Computed values

Formula  Symmetry  Case  Method  Result  lab value
MgScNb2N4  P2/m  -  r2SCAN meta-GGA  lattice constant a 5.328 Å; lattice constant b 3.084 Å; lattice constant c 5.484 Å  -
Cd4HgS3Te2  Cm  -  r2SCAN meta-GGA  lattice constant a 7.536 Å; lattice constant b 4.349 Å; lattice constant c 18.00 Å  -
MgPd2Au5  Pbam  Ag substituting for Pd, 1 in 8  r2SCAN meta-GGA  lattice constant a 5.743 Å; lattice constant b 11.48 Å; lattice constant c 4.067 Å; mean distance from the doped site to its 12 nearest neighbours 2.894 Å; change in volume per atom 0.538 %  -
EuNbO4  C2/c  -  DFT (PBEsol)  lattice constant a 7.080 Å; lattice constant b 11.02 Å; lattice constant c 5.099 Å  -
Sr3SiO5  P4/ncc  -  HSE06 hybrid DFT  lattice constant a 7.036 Å; lattice constant c 10.74 Å  a = 6.951, c = 10.761 Å (diffraction)
Ag2In2SSe3  C2  -  r2SCAN meta-GGA  lattice constant a 13.15 Å; lattice constant b 6.124 Å; lattice constant c 6.046 Å  -
Zn2SiGeP4  Pm  -  r2SCAN meta-GGA  lattice constant a 6.589 Å; lattice constant b 3.808 Å; lattice constant c 6.619 Å; density 3.771 g/cm³; mean distance to the nearest neighbour 2.265 Å; mean distance from Si to its 4 nearest neighbours 2.316 Å  -
fergusonite LaNbO4  C2/c  Cd substituting for Nb, 1 in 4  DFT (PBEsol)  lattice constant a 7.487 Å; lattice constant b 11.63 Å; lattice constant c 5.367 Å; mean distance from the doped site to its 4 nearest neighbours 2.183 Å; change in volume per atom 1.203 %  -
HBiSe2O6  Cmc2_1  -  rVV10  lattice constant a 5.780 Å; lattice constant b 6.785 Å; lattice constant c 17.46 Å  -
Ge5Si7  Pm  -  r2SCAN meta-GGA  lattice constant a 5.530 Å; lattice constant b 3.913 Å; lattice constant c 11.74 Å  -
ZrPd2Sb  P63/mmc  As substituting for Sb, 1 in 8  r2SCAN meta-GGA  lattice constant a 4.428 Å; lattice constant c 8.725 Å; mean distance from the doped site to its 6 nearest neighbours 2.609 Å; change in volume per atom -0.914 %  -
CaHfO3  Cmcm  -  r2SCAN meta-GGA  lattice constant a 7.967 Å; lattice constant b 8.032 Å; lattice constant c 8.041 Å  -
ordered Sn0.5Ge0.25Si0.25  I2_12_12_1  Sb substituting for Si, 25% Sb  r2SCAN meta-GGA  lattice constant a 6.188 Å; lattice constant b 6.197 Å; lattice constant c 12.17 Å; mean distance from the doped site to its 4 nearest neighbours 2.770 Å; change in volume per atom 5.154 %  -
ordered Hf0.8Zr0.2Se2  C2/m  -  HSE06+D3  lattice constant a 6.481 Å; lattice constant b 18.72 Å; lattice constant c 6.325 Å; density 6.904 g/cm³; mean distance to the nearest neighbour 2.661 Å; β of the conventional cell 90.01 °  -
HfPdSn  P6_3mc  -  r2SCAN meta-GGA  lattice constant a 4.479 Å; lattice constant c 6.896 Å  -
WMo5N3  P3m1  -  r2SCAN meta-GGA  lattice constant a 2.879 Å; lattice constant c 15.01 Å  -
ordered MoS0.25Te1.75  P1  -  r2SCAN+rVV10  lattice constant a 3.492 Å; lattice constant b 6.044 Å; lattice constant c 14.51 Å  -
Y4ZnSe3  Pm-3m  Ni substituting for Zn, 1 in 4  r2SCAN meta-GGA  lattice constant a 5.777 Å; mean distance from the doped site to its 6 nearest neighbours 2.796 Å; change in volume per atom -0.764 %  -
Ta2W2Mo  R-3m  Hf substituting for W, 1 in 14  r2SCAN meta-GGA  lattice constant a 4.565 Å; lattice constant c 13.84 Å; mean distance from the doped site to its 8 nearest neighbours 2.835 Å; change in volume per atom 0.795 %  -
SrTiO3  Imma  Ta substituting for Ti, 1 in 6  r2SCAN meta-GGA  lattice constant a 5.559 Å; lattice constant b 7.847 Å; lattice constant c 5.565 Å; mean distance from the doped site to its 6 nearest neighbours 1.973 Å; change in volume per atom 1.839 %  -
Al4CO4  Cmc2_1  Ta substituting for Al (site 3 of 3), 1 in 16  HSE06 hybrid DFT  lattice constant a 5.821 Å; lattice constant b 8.528 Å; lattice constant c 9.135 Å; mean distance from the doped site to its 4 nearest neighbours 2.005 Å; change in volume per atom 1.655 %  -
NaAgC2  P4/mmm  -  HSE06 hybrid DFT  lattice constant a 3.783 Å; lattice constant c 5.327 Å; density 3.374 g/cm³; mean distance to the nearest neighbour 1.816 Å; mean distance from Ag to its 2 nearest neighbours 2.046 Å  -
Mg6GaSn  P4/mmm  -  r2SCAN meta-GGA  lattice constant a 4.397 Å; lattice constant c 8.732 Å  -
4H-SnS2  P6_3mc  -  r2SCAN+rVV10  lattice constant a 3.661 Å; lattice constant c 11.94 Å  a = 3.65, c = 11.8 Å (berndtite-4H)